compound  symmetry  method  remark  calculated band gap [eV]  expt.
cesium ruthenium selenide (CsRuSe₂)  C2/c, No. 15  r²SCAN  -  0.32  -
zincblende cadmium selenide  -  G0W0 with spin-orbit coupling  -  1.53  band gap = 1.7 eV (zincblende, 300 K)
γ-barium pentafluoroaluminate  -  r2SCAN+rVV10  -  8.51  -
SrIn12O19  P63/mmc  HSE06  -  1.83  -
Pb2B2O5  P1  r2SCAN+rVV10  -  2.97  -
CaGa₂S₄ (calcium thiogallate)  Cccm, No. 66  DD-r2SCANH with spin-orbit coupling  -  4.36  CaGa2S4 (orthorhombic, Fddd): band gap = 4.2 eV
Bi₃SbO₇  P1̄, No. 2  DD-RSH-CAM with spin-orbit coupling  -  3.94  band gap = 2.71 eV (powder, UV-vis diffuse reflectance)
calcium zinc phosphide (CaZn₂P₂)  P3̄m1, No. 164  HSE06  -  1.52  -
Sc4SeS5  C2/m  HSE06  -  0.91  -
erbium gold antimonide (Er₃Au₃Sb₄)  I4̄3d, No. 220  HSE06  4f levels left out  0.96  -
calcium lead selenide (Ca₃PbSe₄)  Pmmm, No. 47  r²SCAN  -  2.23  -
Rb3NaRu2O8  P-3m1  HSE06  -  2.58  -
Hg4TeS3  Pmn21  r2SCAN+rVV10  -  0.00  -
Ca₃SbCl₃  Pm3̄m, No. 221  HSE06  -  2.74  -
SrNiAs2  Cmcm  r²SCAN  -  0.00  -
potassium gold phosphide (K₂AuP)  Cmcm, No. 63  HSE06  -  1.49  -